Co3 Mo1 Si4 in R3, no. 146, -1.5% biaxial strain in the (10-10) plane
functional: MACE-MPA-0 (machine-learned potential)
cell volume per atom: 11.6 Å^3/atom

Al2 Ga1 N6 Sc3 in Cm, no. 8, +0.8% uniaxial strain along [001]
functional: SCAN
cell volume per atom: 12.2 Å^3/atom

Ge2 Nb1 Ta1 Zr2 in Immm, no. 71, -1.2% biaxial strain in the (001) plane
functional: PET-OMAD-S (machine-learned potential)
cell volume per atom: 17.9 Å^3/atom

La2 Ni1 O4 in I4/mmm, no. 139
functional: HISS
cell volume per atom: 13.3 Å^3/atom
experiment: volume 13.52 Å³/atom (diffraction)

alpha-N in Pa-3, no. 205, at 2 GPa
functional: LDA
cell volume per atom: 13.8 Å^3/atom

C2 Cr1 Mo3 N2 in P3m1, no. 156
functional: r²SCAN+rVV10
cell volume per atom: 9.6 Å^3/atom

Cl6 Co1 Rh1 in R-3, no. 148
functional: rMS-RPBEl
cell volume per atom: 21.9 Å^3/atom

Tb3ZrAs4 in Cmmm
functional: PET-OMat-S (machine-learned potential)
cell volume per atom: 23.6 Å^3/atom

γ′-Ni3Al in Pm-3m
functional: vdW-DF2
cell volume per atom: 12.1 Å^3/atom

C2H2N2S2 in Pbca, no. 61
functional: r²SCAN+D3(BJ)
cell volume per atom: 14.0 Å^3/atom
experiment: volume 14.53 Å³/atom (296 K, diffraction)

Al2 Cu3 Rh1 Zr2 in P3m1, no. 156
functional: PBEsol
cell volume per atom: 15.4 Å^3/atom

B1 Co3 Sr1 in Imma, no. 74
functional: HISS
remark: doubtful: it relaxed to a cell whose proportions differ from the given one's by over 8%
cell volume per atom: 17.2 Å^3/atom

As1 Mg2 P7 in P1, no. 1, -1% uniaxial strain along [001]
functional: r²SCAN
cell volume per atom: 20.0 Å^3/atom

B20 CrGe, -1.5% uniaxial strain along [111]
functional: HSE06
cell volume per atom: 13.8 Å^3/atom

MgHg5S2Te4 in P3m1, +1.2% biaxial strain in the (0001) plane
functional: PET-MAD-S 1.6+D3(BJ) (machine-learned potential)
cell volume per atom: 31.8 Å^3/atom

gadolinium iron garnet (Gd3Fe5O12)
functional: PET-OMat-S (machine-learned potential)
cell volume per atom: 12.6 Å^3/atom
experiment: volume 12.12 Å³/atom (diffraction)